First-principles data

Mg₂SiO₄ (magnesium orthosilicate) (space group Pbam, No. 55), (010) surface, 13.2 Å film by DFT-PBEsol → surface energy 1.73 J/m²
MoSSe (space group P-6m2, No. 187), Cl_{Se}, 1 in 8 by hybrid DFT (HSE06) → calculated widest gap near the Fermi level 0.950 eV, calculated gap between filled and empty levels 0.000 eV, net spin moment of the cell 1 μB, largest spin moment on one atom 0.232 μB [lab value: MoSSe (P3m1): optical gap = 1.78 eV (film, 1 layer, 0 K, photoluminescence of the neutral exciton)]